DFT results

compound & symmetry & system & functional & remark & result & measured \\
\hline
KO$_{3}$Cl phase II & R3m, no. 160 & - & r²SCAN & - & cell volume per atom 16.2 A^3/atom & KO3Cl (P21/m): volume = 17.05 Å³/atom (diffraction) \\
ordered Ga$_{0.4}$Al$_{0.6}$As$_{0.2}$Sb$_{0.8}$ & Cm, no. 8 & neutral vacant Sb site (Va$_{Sb}$) (site 2 of 4), 30-atom cell, from the pure elements & PBEsol+D3 & doubtful: it includes the strain energy of another functional's geometry & E$_{f}$ 2.96 eV & - \\
AlCu & P-6m2 & (11-20) surface, 8.4 Å film & LDA & - & average DOS within approximately ±0.2 eV of the Fermi level 0.341 states/eV per atom & - \\
ZrO$_{2}$ & Ccce, no. 68 & neutral interstitial Kr (Kr$_{i}$), under +2% of biaxial strain in the (110) plane, 24-atom cell, Zr-rich & LDA & doubtful: it includes the strain energy of another functional's geometry & E$_{f}$ 6.94 eV & - \\
AlGaO$_{3}$ & R3c, no. 161 & (11-20) surface plane, 9.9 Å film & PBEsol+D3 & doubtful: it includes the strain energy of another functional's geometry & surface energy per unit area 2.24 J/m² & - \\
HfZrTi2Ge2Si6 & C2 & - & PET-OMat-S (machine-learned potential) & - & ΔE$_{f}$ -0.47 eV atom⁻¹ & - \\
LaYO3 & P3m1 & (11-20) surface, 3.8 Å film & PBEsol & - & ionization energy 4.43 eV & - \\
MoSeTe & P6$_{3}$mc, no. 186 & free-standing 2D crystal, 2 layers & HSEsol & - & theoretical minimum direct band gap 1.327 eV & - \\
PbSn$_{2}$Sr & P4/mmm, no. 123 & - & PBE & - & cell volume per atom 30.2 A^3/atom & - \\
Mo & - & (110) film, about 9 Å thick, with W for the outermost Mo & PBEsol & - & electron work function 4.96 eV & - \\
WTaSe$_{2}$Te$_{2}$ & P3m1, no. 156 & under +2% of biaxial strain in the (0001) plane & rev-vdW-DF2 & - & a-axis length 3.557 angstrom; lattice parameter c 13.42 angstrom & - \\
Sn2BiNbO6 & R3 & sheet, 1 layer & r2SCAN+rVV10 & - & ΔE$_{f}$ -1.81 eV atom⁻¹ & - \\